Computed values

Q: What does DD-RSH-CAM give for Gd2S3-type Sc2O3 (Pnma)?
A: The calculated minimum direct energy gap is 4.989 eV.
In experiments on Sc2O3 (Ia-3), the band gap is 6.0 eV (approximate).

Q: What does MACE-MPA-0 (machine-learned potential) give for PbGe2Se2Te (No. 156)?
A: The polycrystalline shear modulus in the Voigt-Reuss-Hill approximation is 8.94 GPa, the aggregate Young's modulus Y (VRH) is 24.48 GPa, the elastic stiffness constant C11 is 67.19 GPa, the elastic stiffness constant C12 is 23.46 GPa, the elastic stiffness constant C13 is 22.68 GPa and the elastic stiffness constant C33 is 30.92 GPa.

Task: estimate the r2SCAN meta-GGA result for La3AuO6 (No. 10).
Answer: volume 15.5 Å^3/atom

Q: What does PET-OMat-S (machine-learned potential) give for Sc2PtAl4Ge2 (No. 139)?
A: The bulk modulus K is 92 GPa.

Task: estimate the mBEEF result for rock-salt BaS (No. 225) (ε_biax = +2.4% in the (111) plane).
Answer: E_strained − E_unstrained 8.150 meV atom⁻¹ and mean in-plane normal stress in the tension-positive convention 1.690 GPa

Task: estimate the r2SCAN+D3(BJ) result for NbVBr6 (No. 162).
Answer: calculated bandgap 0.26 eV

Q: What does r2SCAN meta-GGA give for huanzalaite (MgWO4)?
A: The unit cell dimension a is 4.680 Å, the lattice parameter b is 5.683 Å, the cell length c is 4.937 Å, the volumetric mass density is 6.883 g/cm3, the average nearest-neighbor distance is 1.880 Å and the lattice angle β of the conventional cell is 90.54 °.
In the lab, MgWO4 (P2/c) shows a = 4.686, b = 5.674, c = 4.927 Å (powder XRD, on the paper's own axes) and a density of 6.89 g/cm³.

Task: estimate the rVV10 result for C8H8N18O8 (No. 2) (ε_biax = -1% in the (001) plane) (remark: doubtful).
Answer: electron effective mass 6.85 m0

Q: What does DFT (PBEsol) give for MgZn3Te4 (No. 215)?
A: The bulk modulus K is 45 GPa.

Task: estimate the HISS result for TiAu4 (No. 87) (uniaxial strain ε = +0.5% along [100]).
Answer: volume 16.8 Å^3/atom

Task: estimate the AM05 result for Rh5Co (No. 123) (remark: doubtful: it includes the strain energy of another functional's geometry).
Answer: formation energy from the elements 0.03 eV atom⁻¹

Q: What does SevenNet-l3i5 (machine-learned potential) give for Pd4HgO8 (No. 166)?
A: The lowest optical-branch frequency at the BZ center (negative for an imaginary mode) is -40.64 cm⁻¹.

Q: What does HSE06 hybrid DFT give for Sc3TlO (Pm-3m)?
A: The calculated bandgap is 0.00 eV.

Q: What does DFT (PBEsol) give for Sb2B3N5 (I-4m2)?
A: The volume is 9.3 Å^3/atom.

Task: estimate the PET-OMat-S (machine-learned potential) result for TiNbCo5Al (No. 25).
Answer: volume 12.3 Å^3/atom

Q: What does r2SCANh give for Zr2N2Te (No. 71) (+3% (001) biaxial strain, out-of-plane dimension fixed)?
A: The calculated bandgap is 0.91 eV.

Q: What does OFR2 give for GaAl3N2P2 (No. 156) (+1.5% (11-20) biaxial strain, out-of-plane dimension fixed)?
A: The E_strained − E_unstrained is 5.820 meV atom⁻¹ and the mean in-plane normal stress in the tension-positive convention is 3.962 GPa.

Q: What does DFT (PBEsol) give for GaAlPSb (No. 156)?
A: The formation energy from the elements is -0.17 eV atom⁻¹.

Task: estimate the HSE06+D3 result for C24H14N2O2Te2 (No. 14).
Answer: calculated bandgap 1.61 eV

Task: estimate the rev-vdW-DF2 result for Ba5Sr3Ca2Zn2 (No. 107) (29% unlike-species pairs, I4mm ordering) (remark: doubtful: it includes the strain energy of another functional's geometry).
Answer: energy relative to the ordered Imm2 structure 10.42 meV atom⁻¹

Q: What does HSE06 hybrid DFT give for Sr4As2ClBr (No. 1)?
A: The calculated bandgap is 2.08 eV.

Task: estimate the mBEEF result for bromoform (CHBr3) (No. 173) (at a pressure of 8 GPa) (remark: doubtful).
Answer: reciprocal of the direction-averaged inverse hole effective mass 0.873 m0

Task: estimate the PET-MAD-S 1.6 (machine-learned potential) result for K5H4Cl (No. 166).
Answer: formation energy from the elements -0.67 eV atom⁻¹

Q: What does WC give for UFeS3 (No. 63) (uniaxial strain ε = +2.4% along [001])?
A: The total magnetic moment per atom is 0.40 μB/atom.

Task: estimate the DFT (PBEsol) result for Ti3TaAl2N2 (P-3m1) (-1% uniaxial strain along [11-20]).
Answer: volume 13.0 Å^3/atom

Q: What does HSE06 hybrid DFT give for Lu2Sc6SbAs7 (Imm2) (-1% uniaxial strain along [010])?
A: The calculated bandgap is 0.00 eV.

Q: What does DFT (PBEsol) give for Sr6SnSiNF (No. 216) (remark: without LO-TO splitting)?
A: The highest Γ-point phonon frequency is 393 cm⁻¹.

Q: What does r2SCAN meta-GGA give for Lu2TeS (P63/mmc)?
A: The transverse sound velocity vt of the polycrystalline aggregate is 2.285 km/s and the ΘD (elastic) is 266.7 K.

Task: estimate the r2SCAN meta-GGA result for Np (No. 229).
Answer: volume 17.1 Å^3/atom
In experiments on Np (Pnma), the volume is 19.22 Å³/atom (diffraction).

Q: What does r2SCAN+D3(BJ) give for SO3 (No. 14) (uniaxial strain ε = +2% along [001])?
A: The reciprocal of the direction-averaged inverse hole effective mass is 3.853 m0, the E_strained − E_unstrained is -0.125 meV atom⁻¹ and the σ (uniaxial, tension positive) is 0.416 GPa.

Task: estimate the rev-vdW-DF2 result for CrS2 (P-3m1).
Answer: total magnetic moment per atom 0.69 μB/atom

Task: estimate the DFT (PBEsol) result for Fe2B (No. 140) (at a pressure of 3 GPa).
Answer: total magnetic moment per atom 1.06 μB/atom
In the lab, Fe2B (CuAl2 type, I4/mcm) at ambient pressure shows a saturation moment per atom of 1.27 μB.